First-principles data

According to HSE06@PBE, rock-salt NaF in Fm-3m has a calculated band gap of 9.06 eV. In the lab, it shows a band gap of 11.5 eV.
At the DFT (LDA) level, the (111) surface of Tl2SnCl6 in Fm-3m (17.8 Å slab) shows a calculated band gap of 1.88 eV.
According to DFT-r2SCAN, In2GaAl2N5 in Imm2 has a calculated band gap of 1.44 eV.
At the DFT-PBEsol level, Ta3B2 in P4/mbm shows a calculated band gap of 0.00 eV.
According to DFT (LDA), Ga6AsP2Sb3 in P31m has a calculated band gap of 0.00 eV.
According to PBE0@PBE, the (100) surface of alpha-cristobalite-like CO2 in P41212 (6.0 Å film) has a calculated band gap of 7.66 eV.
According to HSE06@PBE, an ultrathin sheet of 2H-MoTe2 (3L) has a calculated band gap of 1.23 eV. In the lab, MoTe2 (2H, P63/mmc) shows an optical gap of 0.96 eV (few layers, film, 3 layers, 8 K, FTIR transmittance).
According to DFT (LDA), the (010) surface of M'-YTaO4 in P2/c (5.4 Å film) has a calculated band gap of 4.55 eV. In the lab, YTaO4 (P2/c) shows an optical gap of 5.1 eV (at an unstated temperature, from absorption and luminescence, on a powder).
At the vdW-DF-cx level, a (100)-oriented film of GaSb (thickness of about 11 Å, with substitution of the outermost Sb by P) shows a calculated band gap of 0.00 eV.
At the DFT-HSE06 level, an ultrathin sheet of rucklidgeite (PbBi2Te4) (1L nanosheet) shows a calculated band gap of 1.40 eV. Experimentally, PbBi2Te4 (R-3m) has a band gap of 0.23 eV (an indirect gap, at 17 K, by angle-resolved photoemission, on a single crystal).
At the DFT-PBE level, the (001) surface of Ni2AuSn in Cmcm (8.6 Å slab) shows a calculated band gap of 0.00 eV.
At the r²SCAN+rVV10 level, an ultrathin sheet of HfZrN2I2 in R3m (1L nanosheet) shows a calculated band gap of 1.04 eV.
At the revPBE level, Si2GeO6 in C222 shows a calculated band gap of 4.82 eV.
At the DFT-PBE level, the (100) surface of ZrSiTe in P4/nmm (9.3 Å slab) shows a calculated band gap of 0.00 eV.
According to HSE06@PBE, the (11-20) surface of PbMgSSe in R3m (6.0 Å slab) has a calculated band gap of 1.50 eV.
At the PW91 level, the (001) surface of CrB-type VB in Cmcm (7.4 Å slab) shows a calculated band gap of 0.00 eV. Experimentally, bulk VB (Cmcm) has a band gap of 0 eV (metallic, no gap).
At the WC level, AlGaNAs in Pmm2 shows a calculated band gap of 0.00 eV.
According to DFT-PBEsol, the (100) surface of ordered Cs0.5Rb0.5O in Imm2 (8.4 Å slab) has a calculated band gap of 0.99 eV.
At the DFT-PBE level, Cd3PbSn2S6 in Pm shows a calculated band gap of 0.53 eV.
According to DFT-HSE06, K2NiO2 in I4/mmm has a calculated band gap of 3.69 eV.
At the rev-vdW-DF2 level, the (010) surface of TaW in P2/m (11.3 Å film) shows a calculated band gap of 0.00 eV.
According to DFT-PBE, the (0001) surface of Ti3S4 in P63/m (8.4 Å slab) has a calculated band gap of 0.00 eV.
At the PBE+D3(BJ) level, B1 RbCl shows a calculated band gap of 5.06 eV. As measured, it has a band gap of 8.2 eV (NaCl type).
According to HSE06@PBE, the (11-20) surface of B2NP in P3m1 (4.3 Å slab) has a calculated band gap of 1.03 eV.